Simulation summary

PBE gives C2HfSi (space group P3m1, #156) a lowest ω_opt(Γ) (< 0 if imaginary) of 33.15 1/cm. PBEsol predicts that Hf2O6V (space group P-3m1, #164) (remark: without LO-TO splitting) has a highest phonon wavenumber at q = 0 (without LO–TO splitting) of 614 1/cm. PBE predicts that WGe2 (space group I4/mmm) (+1% biaxial strain in the (100) plane) (remark: without LO-TO splitting) has a highest phonon wavenumber at q = 0 (without LO–TO splitting) of 252 1/cm. PBE predicts that antiperovskite Mn3AlN (space group Pm-3m) has a formation energy of -0.39 eV atom⁻¹. LDA gives B2 PdAl (space group Pm-3m) an atomic volume of 13.7 Å3/atom. r2SCAN gives Ag5PdSn2 (space group Pmm2, #25) an electronic DOS in a window of about ±0.2 eV centered on the Fermi energy of 0.277 states/eV per atom. PBEsol predicts that As5Ga4In (space group I-4m2, #119) has an incompressibility of 66 GPa. PBEsol0 gives NbO10Ta3 (space group Cm, #8) a calculated minimum vertical band gap of 3.984 eV. PBEsol predicts that PdVGeSi (space group Pm) has a formation energy of -0.38 eV atom⁻¹. PBE predicts that NiPdSi2 (space group P21/m, #11) (-1% biaxial strain in the (001) plane) has an electronic DOS in a window of about ±0.2 eV centered on the Fermi energy of 0.341 states/eV per atom, a strain energy per atom of 2.122 meV atom⁻¹ and a mean in-plane stress σ_∥ (positive = tensile) of -2.478 GPa. optB88-vdW gives BiCoO2S (space group Pmm2, #25) (at 3 GPa) an atomic volume of 14.3 Å3/atom. PBE gives Ni4MnAl3 (space group Im-3m) a volumetric mass density of 6.340 g cm⁻³, an average nearest-neighbour interatomic distance of 2.507 Å, a length of lattice vector a of 5.791 Å and a ⟨d⟩ from the Al site to its 12 NNs of 2.637 Å. PBE+D3(BJ) gives B2NP (space group P-6m2, #187) a calculated E_gap of 0.40 eV. PW91 gives L12 ZrIr3 (space group Pm-3m) an electronic DOS in a window of about ±0.2 eV centered on the Fermi energy of 0.710 states/eV per atom and a mean Fermi speed of 5.023 10⁵ m/s. PBEsol predicts that an isolated sheet of HfSSe has a calculated minimum vertical band gap of 1.626 eV. PET-MAD-S 1.6 (machine-learned potential) gives C2GePb (space group P3m1, #156) (remark: without LO-TO splitting) a highest phonon wavenumber at q = 0 (without LO–TO splitting) of 718 1/cm. EAM (force field) gives Mo5Ta (space group P2/m, #10) an atomic volume of 15.9 Å3/atom. PBE gives Li2NbOsS6 (space group R3, #146) a calculated E_gap of 0.00 eV. PET-MAD-S 1.6 (machine-learned potential) predicts that CSiTa2 (space group R-3m, #166) has a lowest ω_opt(Γ) (< 0 if imaginary) of 124.6 1/cm. PBE predicts that CaO8W2Zn (space group P2, #3) has a hole eff. mass (directional harmonic avg.) of 2.708 mₑ. SevenNet-0 (machine-learned potential) gives Co2Ni2GeSi3 (space group Pm) (-3% biaxial strain in the (001) plane) an atomic volume of 12.1 Å3/atom. PET-OMAD-S (machine-learned potential) gives Sb4Sc3Y (space group R-3m, #166) an incompressibility of 67 GPa. SevenNet-l3i5+D3(BJ) (machine-learned potential) predicts that rhombohedral tungsten disulphide (+1% biaxial strain in the (10-10) plane) has an atomic volume of 17.6 Å3/atom. In experiments on unstrained WS2 (R3m), the volume is 17.74 Å³/atom (diffraction). PBEsol gives O6RuSr2Zr (space group P4/mmm, #123) (remark: not the ground state) an atomic volume of 13.0 Å3/atom.